Computed values

Cr$_3$HfV$_2$Te$_6$ (space group P-31m) by r2SCAN+rVV10 → largest atomic moment 3.98 μB, magnetisation 0.33 T, size of the spin polarisation at Fermi level 100 %, lead of parallel spins over the best other order -83 meV per magnetic atom
NbCo2CdP3 (space group Pm) by r2SCAN+rVV10 (remark: the magnetic order is undecided) → largest atomic moment 0.35 μB, magnetisation 0.03 T, size of the spin polarisation at Fermi level 21 %
BaV$_8$O$_{20}$ (space group P2) by r2SCAN+U → largest atomic moment 0.62 μB, magnetisation 0.00 T, lead of parallel spins over the best other order -9 meV per magnetic atom
ScTaMn$_4$ (space group R3m) by r²SCAN → largest atomic moment 2.75 μB, magnetisation 0.54 T, size of the spin polarisation at Fermi level 56 %
AuRuO$_3$ (space group C2/m) by r²SCAN → largest atomic moment 1.21 μB, magnetisation 0.00 T, size of the spin polarisation at Fermi level 0.00 %, lead of parallel spins over the best other order -93.7 meV per magnetic atom
TiW$_2$O$_7$ (space group C2/c) by HSE06+D3 → largest atomic moment 0.39 μB, magnetisation 0.21 T
Cs$_2$CoO$_3$ (space group Cmce) by r²SCAN → largest atomic moment 2.75 μB, magnetisation 0.00 T, lead of parallel spins over the best other order -301 meV per magnetic atom
Ti$_2$V$_5$Al (space group P4/mmm) by r²SCAN → largest atomic moment 2.06 μB, magnetisation 0.00 T, size of the spin polarisation at Fermi level 0.00 %
GeTaS$_4$ (space group P2/m) by r2SCAN+rVV10 → largest atomic moment 0.33 μB, magnetisation 0.00 T, size of the spin polarisation at Fermi level 0.00 %, lead of parallel spins over the best other order -25 meV per magnetic atom
hollandite-type MnO$_2$ by r2SCAN+U → largest atomic moment 2.59 μB, magnetisation 0.00 T, lead of parallel spins over the best other order -21 meV per magnetic atom [expt.: MnO2 (rutile, P42/mnm): ordered moment = 2.34 μB (for Mn, neutron scattering)]
CeMoO$_3$ (space group Pnma) by r2SCAN+U (remark: the magnetic order is undecided) → largest atomic moment 1.67 μB, magnetisation 0.18 T, lead of parallel spins over the best other order -37 meV per magnetic atom
Al$_2$RhO$_5$ (space group P4/mmm) by r²SCAN (remark: the magnetic order is undecided) → largest atomic moment 0.69 μB, magnetisation 0.00 T, size of the spin polarisation at Fermi level 0.00 %, lead of parallel spins over the best other order -1 meV per magnetic atom
Fe$_2$Co$_3$Ge (space group P-3m1) by r²SCAN → largest atomic moment 3.14 μB, magnetisation 1.84 T, size of the spin polarisation at Fermi level 71 %, lead of parallel spins over the best other order 99 meV per magnetic atom
NbGaCoO₆ (space group P312, #149) by r2SCAN+U → largest atomic moment 0.91 μB, magnetisation 0.00 T, lead of parallel spins over the best other order -14 meV per magnetic atom
ZrRuF$_8$ (space group P2/m) by r2SCAN+rVV10 → largest atomic moment 1.05 μB, magnetisation 0.00 T, lead of parallel spins over the best other order -1 meV per magnetic atom
ZnReCl$_6$ (space group P-31c) by r2SCAN+rVV10 → largest atomic moment 1.79 μB, magnetisation 0.00 T, lead of parallel spins over the best other order -21 meV per magnetic atom
Mo2MnGa (space group Fm-3m) by GGA-PBEsol → largest atomic moment 1.49 μB, magnetisation 0.00 T, size of the spin polarisation at Fermi level 0.00 %, lead of parallel spins over the best other order -15 meV per magnetic atom
Ti$_3$O$_5$ (space group Cmc2$_1$) by r2SCAN+U → largest atomic moment 0.66 μB, magnetisation 0.00 T, lead of parallel spins over the best other order -6 meV per magnetic atom
Mg$_7$Cd$_2$Fe$_{21}$O$_{39}$N (space group Cm) by r²SCAN → largest atomic moment 3.92 μB, magnetisation 1.15 T, lead of parallel spins over the best other order -161.8 meV per magnetic atom
CrRuTe3 (space group P-31c) by r2SCAN+rVV10 → largest atomic moment 3.14 μB, magnetisation 0.00 T, size of the spin polarisation at Fermi level 0.00 %, lead of parallel spins over the best other order -18 meV per magnetic atom
ZnVN$_2$ (space group I-42d) by r²SCAN → largest atomic moment 0.83 μB, magnetisation 0.25 T, size of the spin polarisation at Fermi level 91 %, lead of parallel spins over the best other order 61 meV per magnetic atom
Co$_3$C$_2$ (space group P-3m1) by r²SCAN → largest atomic moment 1.97 μB, size of the spin polarisation at Fermi level 58 %
RuIrO3 (space group P2/m) by r²SCAN → largest atomic moment 0.47 μB, magnetisation 0.01 T, size of the spin polarisation at Fermi level 1 %
AcMnN2 (space group P1) by r²SCAN → largest atomic moment 3.21 μB, magnetisation 0.00 T
Ca$_2$NiPdNH (space group Pmmm) by r²SCAN (remark: the magnetic order is undecided) → largest atomic moment 0.47 μB, magnetisation 0.07 T, size of the spin polarisation at Fermi level 37 %, lead of parallel spins over the best other order 3.3 meV per magnetic atom
WMn$_3$C (space group Pm-3m) by r²SCAN → largest atomic moment 1.96 μB, magnetisation 0.00 T, size of the spin polarisation at Fermi level 21 %, lead of parallel spins over the best other order -107 meV per magnetic atom
Mg$_{11}$V$_5$O$_{16}$ (space group Pm) by r2SCAN+U (remark: the magnetic order is undecided) → largest atomic moment 2.21 μB, magnetisation 0.00 T, lead of parallel spins over the best other order -190 meV per magnetic atom
Y$_2$RuO$_5$ (space group P2$_1$/c) by r²SCAN → largest atomic moment 1.15 μB, magnetisation 0.00 T, lead of parallel spins over the best other order -7 meV per magnetic atom
TaVGe$_2$ (space group Pnnm) by r²SCAN → largest atomic moment 0.86 μB, magnetisation 0.08 T, size of the spin polarisation at Fermi level 13 %
GaCrGeS$_5$ (space group P1) by r2SCAN+rVV10 (remark: the magnetic order is undecided) → largest atomic moment 2.78 μB, magnetisation 0.21 T, lead of parallel spins over the best other order 0.0 meV per magnetic atom
YCo$_4$Ga$_8$ (space group I4/mmm) by r²SCAN (remark: the magnetic order is undecided) → largest atomic moment 1.09 μB, magnetisation 0.00 T, size of the spin polarisation at Fermi level 0.00 %, lead of parallel spins over the best other order -4 meV per magnetic atom
Os₃MnLi (space group P4/nmm, #129) by r²SCAN → largest atomic moment 3.96 μB, magnetisation 0.00 T, size of the spin polarisation at Fermi level 0.00 %, lead of parallel spins over the best other order -238 meV per magnetic atom